Computed values

- YNi4B [P6/mmm]: DFT (LDA) calculated band gap 0.00 eV; vs experiment: band gap = 0 eV (a metal, no gap)